Computed values

Compound; Symmetry; Theory; Remark; Volume [Å³ per atom]; measured
orthorhombic ZnSb; Pbca; DFT (PBE); -; 25.2; volume = 24.41 Å³/atom (diffraction)
Au3 Cd2; C2/m; DFT (PBEsol); -; 17.9; -
PtPdF8; C2; PET-MAD-S 1.6 (machine-learned potential); -; 12.7; -
Al2 K1 Na1 Te4; I422; DFT (PBEsol); -; 29.6; -
strontium magnesium fluoride (SrMgF4); P4/mmm; PET-MAD-S 1.6 (machine-learned potential); -; 13.0; SrMgF4 (P21): volume = 13.31 Å³/atom (298 K, diffraction)
Bi1 O3 Ti1; P4mm; MACE-MPA-0 (machine-learned potential); -; 13.0; -
spinel zinc gallate; -; GFN1-xTB (tight binding); -; 11.7; -
Na3LiCu4O4; Imm2; DFT (PBEsol); -; 14.1; -
ordered Si0.25Ge0.75O2; C2; DFT (PBEsol); -; 14.7; -
Br3 Cs1 Hg1; Pm-3m; DFT (PBEsol); doubtful; 34.1; volume = 38.42 Å³/atom (diffraction)
B2 rubidium iodide; -; DFT (PBEsol); -; 41.2; RbI (Fm-3m): volume = 49.47 Å³/atom (diffraction)
N3 Sc2 Zr1; Immm; DFT (PBEsol); -; 11.4; -
MgZn2O3; Cmc21; rigid-ion Morse (force field); -; 11.8; -
Hg1 S2 Se2 Zn3; Amm2; DFT (PBEsol); -; 22.3; -
ordered Ga0.2Al0.8As; Imm2; SevenNet-0 (machine-learned potential); -; 23.6; -
Ca1 Hf2 O6 Pb1; Pmm2; LDA+U; -; 13.4; -
ordered Al1.5Ga0.5O3; R-3; DFT (PBEsol); -; 8.9; -
ordered AlP0.8As0.2; Imm2; DFT (r2SCAN); -; 20.9; -
Al1 Ga2 O6 Sc1; P1; r²SCAN+rVV10; -; 10.7; -
ordered Si0.5Ge2.5N4; I-4; DFT (PBE); -; 11.3; -
φ-AgIn2; I4/mcm; PET-MAD-S 1.6 (machine-learned potential); -; 22.5; volume = 22.17 Å³/atom (diffraction)
As2 Co2 La1; I4/mmm; PET-OMat-S (machine-learned potential); -; 17.4; volume = 17.21 Å³/atom (298 K, diffraction)
hexagonal GeSb2Te4; R-3m; PET-MAD-S 1.6 (machine-learned potential); -; 29.9; -
InN; F-43m; PBEsol+D3(BJ); -; 15.2; InN (P63mc): volume = 15.39 Å³/atom (diffraction)